Simulation summary

When Hf$_2$Zn$_3$Si (space group Fmmm) is calculated with optB88-vdW, the electronic density of states near the Fermi level (within about 0.4 eV) is 0.328 states/eV per atom. We ran r2SCAN on HfZrTi2O8 (space group Cm) and found that its shortest bond length from Zr to its first coordination sphere is 2.027 angstrom and its d$_{max}$ from Zr to its first coordination shell is 2.138 angstrom. When TiTa$_2$CoAl$_8$ (space group Pmm2) is calculated with PET-OMat-S (machine-learned potential), the mean atomic volume is 15.4 Å3/atom. We ran SCAN0 on CrSiO₃ (space group Pmma) (up-up-down magnetic order) and found that its computed energy band gap is 4.42 eV. When Fe$_2$PtCo$_2$NiGa$_2$ (space group P$\bar{4}$m2) is calculated with PBEsol, the magnetization M is 1.00 μB/atom. We ran rVV10 on C$_8$H$_9$FN$_2$O$_3$ (space group P$\bar{1}$) and found that its mean atomic volume is 8.9 Å3/atom. We ran HSE12 on WCo$_2$Zn (space group P4/mmm) and found that its elastic stiffness coefficient c$_{13}$ is 166.2 GPa, its elastic stiffness coefficient c$_{33}$ is 312.3 GPa, its elastic stiffness coefficient c$_{44}$ is 159.6 GPa, its ν$_{VRH}$ is 0.269, its longitudinal sound speed in the polycrystalline material is 5.635 km/s and its S-wave velocity of the polycrystalline material is 3.170 km/s. When KMg$_4$Bi$_3$ (space group P4/mmm) is calculated with r2SCAN, the electron band mass is 0.40 m₀. When ScAuAl (space group P$\bar{6}$2c) (biaxially strained by +1.6% in the (10$\bar{1}$0) plane) is calculated with HSE06, the mean atomic volume is 18.8 Å3/atom. We ran PBEsol on Fe$_4$CoNi$_{15}$ (space group P4/mmm) and found that its formation energy from the elements is -0.06 eV/atom. When Ta3NbW2C3 (space group P3m1) (P3m1 order with 12% unlike pairs) is calculated with HSE06 (remark: doubtful: it includes the strain energy of another functional's geometry), the total energy with respect to the P3m1 configuration with 0% unlike-atom pairs is -9.014 meV per atom. When Mg$_2$Zn$_4$Se$_5$Te (space group Cm) is calculated with GLLB-SC, the computed energy band gap is 1.94 eV. When PbTe (space group P63/mmc) (started as NiAs type) is calculated with PET-MAD-S 1.6 (machine-learned potential), the mean atomic volume is 35.5 Å3/atom. As measured, PbTe (Fm-3m) has a volume of 33.36 Å³/atom (120 K, diffraction). We ran r2SCAN on TaB (space group Pnma) and found that its electronic density of states near the Fermi level (within about 0.2 eV) is 0.178 states/eV per atom, its polycrystalline shear modulus in the Voigt-Reuss-Hill approximation is 227.9 GPa, its Young's modulus (Voigt–Reuss–Hill average) is 545.8 GPa, its ν$_{VRH}$ is 0.197, its longitudinal sound speed in the polycrystalline material is 6.533 km/s and its S-wave velocity of the polycrystalline material is 4.012 km/s. When Hg$_2$Zn$_2$SeTe$_3$ (space group P3m1) (constrained to the Pb$_2$Zn$_2$SeTe$_3$ lattice) is calculated with r2SCAN, the average nearest-neighbor distance ⟨d$_{NN}$⟩ is 2.650 angstrom and the ⟨d⟩ from the Hg site to its 3 NNs is 2.665 angstrom. When PtCo2Cu2Al5 (space group C2/m) is calculated with PBEsol, the mean atomic volume is 13.4 Å3/atom. When LaMnNP (space group P4/nmm) (spins ferromagnetic) is calculated with PBEsol, the mean atomic volume is 14.5 Å3/atom. We ran r2SCAN on CuSbS (space group Pmn2$_1$) and found that its mean atomic volume is 19.6 Å3/atom. We ran HSE06 on HfMn$_2$Zn$_3$ (space group P4/mmm) (remark: not the ground state) and found that its computed energy band gap is 0.00 eV. When SrAg$_2$Te$_2$ (space group C2/c) is calculated with LDA, the electron band mass is 0.16 m₀. When Ba$_2$AgAu$_4$Sb$_3$ (space group P$\bar{4}$m2) is calculated with MACE-MPA-0 (machine-learned potential), the frequency of the lowest Γ-point optical mode (negative values denote imaginary frequencies) is -26.50 cm-1. When Y4Au3Zn (space group P4/mmm) (-3% biaxial strain in the (001) plane) is calculated with r2SCAN, the relative change in the (001) interplanar spacing is 3.407 %. We ran N12 on Pb$_5$Ge$_2$Sn$_3$ (space group Imm2) and found that its electronic density of states near the Fermi level (within about 0.2 eV) is 0.230 states/eV per atom. We ran PBEsol on NbAs (space group Cmcm) and found that its Debye temperature (elastic) is 449.1 K. In the lab, NbAs (Weyl semimetal phase, I41md) shows a Debye temperature of 450 K (single crystal, calorimetric, thermal relaxation calorimetry). We ran LDA on RbAgC$_2$ (space group P4$_2$/mmc) (remark: doubtful: it relaxed to a cell whose proportions differ from the given one's by over 8%) and found that its computed E$_g$^dir is 2.249 eV. We ran SG4 on K2AuCuSe2 (space group C2/m) and found that its electron band mass is 0.36 m₀. When Zr$_6$GeSb (space group Pm$\bar{3}$) (constrained to the Nb$_6$GeSb lattice) is calculated with r2SCAN, the electronic density of states near the Fermi level (within about 0.2 eV) is 1.020 states/eV per atom. We ran HSE06 on LaCuSe (space group P4/nmm) (constrained to the LaAuSe lattice) and found that its electronic density of states near the Fermi level (within about 0.2 eV) is 0.113 states/eV per atom. When MnAl$_6$Sn$_2$ (space group P$\bar{6}$2m) is calculated with LDA (VWN), the electronic density of states near the Fermi level (within about 0.2 eV) is 0.330 states/eV per atom, the DOS spin polarization near E$_F$ is -2.22 % and the largest local magnetic moment (spin contribution) is 0.508 μB. We ran PBEsol on NiSeO3 (space group Pnma) (-4.5% biaxial strain in the (001) plane, other dimensions held) (remark: not the ground state; doubtful) and found that its electron band mass is 3.91 m₀. We ran r2SCAN+D3(BJ) on InAl$_2$Sb$_3$ (space group Imm2) (remark: doubtful: it includes the strain energy of another functional's geometry) and found that its formation energy from the elements is -0.21 eV/atom. When Hf$_5$Ga$_6$ (space group Cmmm) is calculated with PBEsol, the formation energy from the elements is -0.49 eV/atom.